{"formula": "NaAlS2", "sg": "Pna21", "xc": "r²SCANh", "theoretical bandgap energy [eV]": 4.91}
{"formula": "potassium copper oxide KCu3O2", "sg": "C2/c", "xc": "DFT-HSE06", "theoretical bandgap energy [eV]": 2.77}
{"formula": "silver tetrachloropalladate", "sg": "Cmce", "xc": "DFT-HSE06", "theoretical bandgap energy [eV]": 2.33}
{"formula": "Cs-Li-Mg-Sn compound CsLiMgSn", "sg": "Pmn21", "xc": "DFT-r2SCAN", "theoretical bandgap energy [eV]": 0.43}
{"formula": "yttrium bromide", "sg": "R-3", "xc": "HSE06+D3", "theoretical bandgap energy [eV]": 4.86}
{"formula": "KSc(CO3)2", "sg": "P-6", "xc": "r²SCANh", "theoretical bandgap energy [eV]": 4.87}
{"formula": "lithium titanium chloride LiTiCl3", "sg": "R3c", "xc": "r²SCAN+U+rVV10", "theoretical bandgap energy [eV]": 1.78}
{"formula": "scandium zirconium germanide ScZrGe2", "sg": "Amm2", "xc": "DFT-PBE", "theoretical bandgap energy [eV]": 0.00}
{"formula": "CuGa6Sb7Te8Cl24", "sg": "P-1", "xc": "r²SCAN+D4", "theoretical bandgap energy [eV]": 1.30}
{"formula": "KOH·4H2O", "sg": "P21/c", "xc": "r²SCAN+rVV10", "theoretical bandgap energy [eV]": 5.37}
{"formula": "samarium erbium chloride SmErCl6", "sg": "P-6", "xc": "DFT-HSE06", "remark": "4f levels left out", "theoretical bandgap energy [eV]": 5.32}
{"formula": "Sr-Pt-In compound Sr2Pt2In", "sg": "Cmmm", "xc": "DFT-r2SCAN", "theoretical bandgap energy [eV]": 0.00}
{"formula": "potassium manganese bromide K2MnBr5", "sg": "P4/mmm", "xc": "r²SCAN+U", "theoretical bandgap energy [eV]": 0.00}
{"formula": "yttrium gallium sulfide Y3GaS6", "sg": "Cmc21", "xc": "DFT-HSE06", "theoretical bandgap energy [eV]": 3.09, "experiment": "band gap = 2.88 eV (powder, optical absorption edge)"}
{"formula": "manganese iron fluoride Mn2FeF6", "sg": "Pnnm", "xc": "r²SCAN+U", "theoretical bandgap energy [eV]": 2.77}
{"formula": "β-quartz silica", "xc": "DFT-HSE06", "theoretical bandgap energy [eV]": 7.50, "experiment": "SiO2 (phase not stated): band gap = 9.0 eV (300 K)"}